Computed values

Crystal  Symmetry  System  Method  Remark  Result  measured
beta-GaSe  -  -  PBEsol+D3(BJ)  without LO-TO splitting  ω_max(Γ) 313 cm⁻¹  highest zone-centre phonon = 306.4 cm⁻¹ (hexagonal layered (beta), single crystal, Raman scattering)
Ir1 Zr2  No. 140  +1% biaxial strain in the (001) plane  PET-MAD-S 1.6 (machine-learned potential)  -  V/N 20.6 A^3/atom  -
FeNiB  Ima2  at 16 GPa  DFT (LDA)  -  density of states within about 0.2 eV of the Fermi energy 0.818 states/eV per atom; spin polarisation in the vicinity of the Fermi level -32.52 %; largest local spin magnetic moment μ_spin 1.385 Bohr magnetons  -
Mg3PAs  Pmm2  +2% biaxial strain in the (001) plane  GW (G₀W₀@PBE)  -  computed band gap 1.92 eV  -
Cd1 Pt2 Se3  No. 164  -  DFT (LDA)  -  V/N 20.0 A^3/atom  -
Ag1 O1 Sb1 Se1  No. 156  -  DFT-PBEsol  -  unit cell dimension a 3.804 angstrom; c-axis length 18.94 angstrom; D_calc 6.813 g/cm3; average nearest-neighbor distance 2.364 angstrom  -
Na2 Se2 Zn1  No. 72  -  PBE0@PBE  -  computed minimum direct band gap 3.537 eV  band gap = 2.9 eV (powder, diffuse reflectance)
Hf3 Se4 Te2  No. 12  at 1.5 GPa  DFT-r2SCAN  -  computed band gap 0.28 eV  -